mBEEF gives Mn2CoZn (space group P4mm) (-1.5% biaxial strain in the (100) plane) a computed band gap Eg of 0.00 eV.
DFT (PBEsol) predicts that HfAgPtZn (space group I-4m2) (constrained to the HfRhPtZn lattice) has an electron-phonon resistivity at 300 K of 32.9 micro-ohm cm.
DFT (PBEsol) gives Na3LuF6 (space group R3) (remark: without LO-TO splitting) a highest phonon wavenumber at q = 0 (without LO–TO splitting) of 467 1/cm.
DFT (PBEsol) gives NbMo4Pt2Ru (space group P-4m2) a formation enthalpy of -0.20 eV per atom.
hybrid DFT (HSE06) gives Fr2TlGaCl6 (space group Fm-3m) (constrained to the Fr2TlInCl6 lattice) a computed smallest direct gap of 4.422 eV.
r2SCAN+D3(BJ) gives GaAl5P5As (space group Cm) (-2% biaxial strain parallel to (001)) an energy difference ΔE with respect to the unstrained lattice of 10.02 meV atom⁻¹ and an average in-plane stress (tensile positive) of -3.950 GPa.
LDA+U predicts that EuLa2O4I (space group P4/mmm) has a largest single-site spin moment (m_max) of 5.960 μB.
SevenNet-0 (machine-learned potential) gives Na2BiInS4 (space group P2/m) a formation enthalpy of -0.80 eV per atom.
r2SCAN-L predicts that Hf3RuCd2 (space group P4/mmm) has a formation enthalpy of -0.20 eV per atom.
r2SCAN+SOC gives ScPdAg (space group Cmcm) (remark: doubtful: it includes the strain energy of another functional's geometry) a formation enthalpy of -0.62 eV per atom.
PET-OMAD-S (machine-learned potential) predicts that Nb5MoSn2 (space group P-4m2) (remark: without LO-TO splitting) has a highest phonon wavenumber at q = 0 (without LO–TO splitting) of 221 1/cm.
rev-vdW-DF2 predicts that RuAl2 (space group Fddd) (+1% biaxial strain in the (100) plane, other dimensions held) (remark: doubtful: the gap is so narrow that the bands may be crossed or inverted) has a computed band gap Eg of 0.06 eV. Measurements on unstrained RuAl2 (Fddd) find a band gap of 0.3 eV (polycrystal, 95% dense, Arrhenius fit of resistivity above 500 K).
BLYP predicts that Sr2NF (space group R-3m) (on the lattice of Ba2NF) has a computed smallest direct gap of 0.980 eV.
SG4 gives Be3CdSe2Te2 (space group Fmm2) an ε∞ (isotropic average) of 7.539 and a directionally averaged long-wavelength refractive index of 2.746.
HISS predicts that In3GaS2Se4 (space group Cm) has a computed band gap Eg of 2.66 eV.
r2SCAN+rVV10 gives GeClF (space group Pnma) (remark: without LO-TO splitting) a highest phonon wavenumber at q = 0 (without LO–TO splitting) of 355 1/cm.